Computed values

PBEsol predicts that the (11-20) surface plane of As2 Ga1 In1 (space group P3m1, no. 156) (6.2 Å thick film) has an ionization energy of 5.25 eV.
HSE06 predicts that the (001) surface plane of β-Ag<sub>2</sub>Te (3.8 Å thick film) has an ionization energy of 3.95 eV.
PBE predicts that theta-TaN (space group P-6m2) has an average DOS within approximately ±0.4 eV of the Fermi level of 0.055 states/eV per atom.
PBEsol+D3(BJ) predicts that the (110) surface plane of vacancy-ordered double perovskite Cs<sub>2</sub>SnCl<sub>6</sub> (11.0 Å thick film) has an electron affinity of 4.22 eV.
PBE predicts that CoCu2 (space group P-3m1) has a lowest zone-center optical phonon frequency (negative if imaginary) of 97.54 cm^-1.
LDA predicts that Co (space group Fm-3m) has a total magnetic moment per atom of 1.56 Bohr magnetons per atom. Measurements on it find a saturation moment per atom of 1.739 μB (fcc).
LAK gives neutral antisite Co on the Al sublattice (CoAl) (next to 6 Al, 4 Co and 4 Ir) in Al3 Co1 Cu1 Ir1 (space group P4mm, no. 99) (24-atom simulation cell) an average DOS within approximately ±0.4 eV of the Fermi level of 0.258 states/eV per atom, a spin polarization ratio near the Fermi energy of -19.40 % and a largest local magnetic moment (spin contribution) of 2.148 μB.
PET-OMat-S (machine-learned potential) predicts that scheelite-type SrMoO4 (space group I41/a) has an average volume per atom of 15.2 Å³/atom. When SrMoO4 (I41/a) is measured, the volume is 14.71 Å³/atom (diffraction).
PBEsol predicts that a neutral Bi vacancy (VBi) in half-Heusler LiMgBi (24-atom supercell, referenced to the pure elements) has a defect formation energy of 2.78 eV.
PBEsol gives C14 YOs<sub>2</sub> (space group P6<sub>3</sub>/mmc, no. 194) an average DOS within approximately ±0.4 eV of the Fermi level of 0.931 states/eV per atom.
MACE-MPA-0 (machine-learned potential) gives kotulskite (PdTe) an average volume per atom of 22.4 Å³/atom. When it is measured, the volume is 21.17 Å³/atom (diffraction).
PBE gives a neutral Co vacancy (VCo) in Co2 Ni1 S4 (space group I4<sub>1</sub>/amd, no. 141) (28-atom supercell, referenced to the pure elements) a defect formation energy of 2.67 eV.
PBE predicts that a N-on-O substitution (NO) (site 1 of 8) in Hf2 O8 Ti1 Zr1 (space group Pm, no. 6) (1 out of 16) has a lattice parameter along the a axis of 6.420 Å, a lattice constant b of 4.009 Å, a unit cell dimension c of 9.436 Å, an average distance from the dopant site to its 3 nearest neighbors of 2.134 Å and a relative variation of the volume per atom of 0.914 %.
PBEsol gives the (001) surface plane of Ge2 La1 Ti1 (space group Cmcm, no. 63) (6.2 Å thick film) an average DOS within approximately ±0.2 eV of the Fermi level of 1.256 states/eV per atom.
PBEsol predicts that the (10-10) surface of Be2GaTi3 (space group P-3m1) (7.3 Å film) has a vacuum work function of 3.86 eV.
PBEsol predicts that the (110) surface plane of Mo2 Ta1 W2 (space group I4/mmm, no. 139) (9.0 Å thick film) has a calculated E<sub>gap</sub> of 0.00 eV.
PBEsol predicts that the (010) surface of Sn2STe (space group Cm) (6.4 Å film) has an ionization energy of 4.29 eV.
PBE+rVV10L+U predicts that an In-on-W substitution (InW) in Mo1 Se3 Te1 W1 (space group P3m1, no. 156) (1 out of 4) has a calculated width of the largest electronic gap close to E<sub>F</sub> of 0.339 eV and a calculated energy of the lowest unoccupied state relative to the highest occupied state of 0.000 eV.
PBEsol gives the (100) surface of SrRu2As2 (space group I4/mmm) (8.3 Å film) a vacuum work function of 4.06 eV.
HSE06@PBE predicts that the (10-10) surface plane of Ge1 Hf1 O4 (space group P6<sub>3</sub>mc, no. 186) (5.2 Å thick film) has an electron affinity of 4.08 eV.
rev-vdW-DF2 gives a neutral B vacancy (VB) in B1 N2 Sb1 (space group P-3m1, no. 164) (32-atom simulation cell) an average outward displacement of the defect's nearest neighbors of 0.350 Å and a maximum atomic displacement in the host lattice of 0.395 Å.
r2SCAN gives the (11-20) surface plane of Au1 Ga1 Sc1 (space group P6<sub>3</sub>mc, no. 186) (4.4 Å thick film) (remark: doubtful: it includes the strain energy of another functional's geometry) a γ<sub>surf</sub> of 1.42 J m⁻².
PBEsol gives B20 PtGa a formation energy per atom of -0.66 eV/atom. Measurements on it find a formation enthalpy of -115 kJ/mol (give or take 0.024, by direct synthesis calorimetry).
PBEsol gives a S-on-P substitution (SP) in cubic Ca<sub>3</sub>PCl<sub>3</sub> (1 out of 4) a lattice parameter along the a axis of 5.601 Å, an average distance from the dopant site to its 6 nearest neighbors of 2.838 Å and a relative variation of the volume per atom of -1.294 %.
PBEsol gives the (010) surface plane of Hg1 P4 (space group P2<sub>1</sub>/c, no. 14) (13.0 Å thick film) a γ<sub>surf</sub> of 0.65 J m⁻².
revTPSS predicts that neutral antisite P on the Al sublattice (PAl) in zincblende AlP (phosphorus-rich, 54 atoms/cell) (remark: doubtful: it includes the strain energy of another functional's geometry) has a defect formation energy of 1.95 eV.
PBE predicts that a Sb-on-Se substitution (SbSe) in C1 Fe2 In2 Se1 (space group P4mm, no. 99) (1 out of 4) (remark: doubtful: it includes the strain energy of another functional's geometry) has a substitution energy E<sub>sub</sub> of 0.60 eV.
PBEsol gives the (11-20) surface plane of N2 Nb1 V1 (space group P-6m2, no. 187) (4.3 Å thick film) an average DOS within approximately ±0.2 eV of the Fermi level of 0.861 states/eV per atom.
SevenNet-l3i5+D3(BJ) (machine-learned potential) gives SnSiO4 (space group F222) an average volume per atom of 17.3 Å³/atom.
PET-OMat-S (machine-learned potential) predicts that the (110) surface plane of α-CsCl (space group Pm-3m, no. 221) (11.5 Å thick film) has a γ<sub>surf</sub> of 0.14 J m⁻².
PBEsol predicts that the (100) surface plane of F4 Mg1 Zn1 (space group P-42<sub>1</sub>m, no. 113) (4.7 Å thick film) has an ionization energy of 8.56 eV.
PBE predicts that Heusler FeCo2Ge (space group Fm-3m) has an average DOS within approximately ±0.4 eV of the Fermi level of 0.689 states/eV per atom, a spin polarization ratio near the Fermi energy of -41.62 % and a largest local magnetic moment (spin contribution) of 2.870 μB.